First-principles data

According to DFT-PBE, Al2Y3 (P42/mnm, no. 136) has a volume of 25.9 Å³/atom.
At the RPBE level, InScY2N4 (C2/m, no. 12) (remark: doubtful: it includes the strain energy of another functional's geometry) shows an E_f of -1.04 eV/atom.
According to DFT-r2SCAN, Al2YLaO6 (R32, no. 155) (-1% [0001] uniaxial strain) has an average transverse strain of 0.184 %.
At the DFT (LDA) level, Al2Ni3Mn (I4/mmm, no. 139) (I4/mmm configuration, 67% heteroatomic pairs) shows a theoretical bandgap energy of 0.00 eV.
According to DFT-PBE, PtCoGe3 (Pnma, no. 62) has an E_f of -0.22 eV/atom.
According to DFT-PBE, TaBiPb2O6 (I4/m, no. 87) has an electron effective mass of 0.39 m0.
According to DFT-PBEsol, ordered Zr0.25Ti0.75O2 (C222, no. 21) has a theoretical Eg^dir of 2.175 eV.
Measurements on Pd (Fm-3m) find a bulk modulus of 189 GPa (fcc, 293 K, adiabatic). According to DFT-PBE, Pd (Fm-3m) has a bulk modulus of 172 GPa.
At the PET-OMat-S (machine-learned potential) level, Cu3Au-type Ni3Mn shows an E_f of -0.13 eV/atom.
At the rigid-ion Morse (force field) level, Ti3CaBa2O9 (P4/mmm, no. 123) shows a bulk modulus of 166 GPa.
At the PET-OMat-S (machine-learned potential) level, zinc-blende CdSe ((111)-plane biaxial strain: +1.5%) shows an E(ε) − E(0) of 3.359 meV/atom and a mean in-plane stress σ∥ (positive = tensile) of 1.174 GPa.
At the rSCAN level, SnGeSc2Sb2S8 (C222, no. 21) shows a theoretical bandgap energy of 0.28 eV.
At the DFT-PBE level, TiW2ZrSi4 (Pmm2, no. 25) (under 8 GPa pressure) shows a density of states within about 0.2 eV of the Fermi energy of 0.375 states/eV per atom.
According to DFT-PBEsol, Ge3As4 (P31c, no. 159) (remark: without LO-TO splitting) has a highest phonon wavenumber at q = 0 (without LO–TO splitting) of 263 cm-1.
According to DFT-r2SCAN, Li2Mg (Fd-3m, no. 227) has a lowest zone-center optical phonon frequency (negative if imaginary) of 73.05 cm-1.
When unstrained RbAu4In2 (I4/mcm) is measured, a = 8.835, c = 8.274 Å (293 K, diffraction). At the DFT-r2SCAN level, RbAu4In2 (I4/mcm) (+0.8% uniaxial strain along [001]) shows an a-axis length of 8.952 Å, a c-axis length of 8.331 Å, a ρ_calc of 10.97 g/cm³, a mean nearest-neighbour distance of 2.866 Å, a shortest In–neighbor distance in the first coordination shell of 2.795 Å and a longest In–neighbour distance in the first coordination sphere of 2.963 Å.
According to MACE-MPA-0 (machine-learned potential), ordered Sn0.4Si0.1Ge0.5 (Imm2, no. 44) (+3% [010] uniaxial strain) has a volume of 27.8 Å³/atom.
As measured, unstrained SrTiO3 (perovskite, Pm-3m) has a band gap of 3.3 eV. At the DFT-HSE06 level, cubic SrTiO3 (Pm-3m) (-4.5% biaxial strain in the (001) plane, other dimensions held) shows a theoretical bandgap energy of 3.32 eV.
At the DFT (LDA) level, GeSb4S4 (P-3m1) shows a bulk modulus of 52 GPa.
At the PET-OMat-S (machine-learned potential) level, Zn2Cd2SeSTe2 (P3m1, no. 156) (remark: without LO-TO splitting) shows a highest phonon wavenumber at q = 0 (without LO–TO splitting) of 285 cm-1.
At the DFT-PBEsol level, In3Au3Ti2 (Amm2, no. 38) (under 6 GPa pressure) shows an a-axis length of 4.667 Å, a lattice constant b of 5.996 Å, a c-axis length of 9.993 Å, a ρ_calc of 12.25 g/cm³, a mean nearest-neighbour distance of 2.815 Å and a shortest In–neighbor distance in the first coordination shell of 2.838 Å.
According to DFT-PBE, VTi3Si4 (Pm, no. 6) has a density of states within about 0.2 eV of the Fermi energy of 0.544 states/eV per atom.
At the DFT-PBE level, Sc2InGaN4 (I4/mmm) shows a volume of 11.5 Å³/atom.
At the DFT-PBE level, In11Co6Er5 (Cmmm, no. 65) shows an E_f of -0.26 eV/atom.
At the optB88-vdW level, CoFe2Mn2 (Cm, no. 8) (remark: doubtful) shows a total magnetic moment per atom of 0.29 Bohr magnetons per atom.
At the rev-vdW-DF2 level, an ultrathin sheet of Nb2PdTe6 (ε_biax = +1.5% in plane) shows a workfunction of 4.90 eV.
According to DFT-PBEsol, ZnCdMgO3 (Cm, no. 8) (under 12 GPa pressure) (remark: doubtful) has a hole effective mass (harmonic mean over directions) of 0.574 m0.
At the DFT-PBE level, rhombohedral FeBiO3 shows a theoretical bandgap energy of 1.09 eV.
According to HSE06@PBE, 3C-GeC ((001)-plane biaxial strain: -2%) has a theoretical Eg^dir of 4.782 eV.
According to PET-OMat-S+D3(BJ) (machine-learned potential), Cd2PI (R3m, no. 160) (under biaxial strain of -1.5% in the (0001) plane, other dimensions fixed) has an E(ε) − E(0) of 4.600 meV/atom and a mean in-plane stress σ∥ (positive = tensile) of -1.618 GPa.
According to SevenNet-l3i5+D3(BJ) (machine-learned potential), ZrGeSi4N8 (R3m) has a volume of 9.5 Å³/atom.
Experiment gives Zn3Mn (α) an ordered moment of 2.5 μB (for Mn, neutron diffraction). According to DFT-PBEsol, Zn3Mn (Pm-3m, no. 221) (remark: not the ground state) has a density of states within about 0.2 eV of the Fermi energy of 0.538 states/eV per atom, an average Fermi velocity of 4.917 10⁵ m/s, a spin polarization ratio near the Fermi energy of -14.92 % and a maximum site-projected spin moment of 2.630 Bohr magnetons.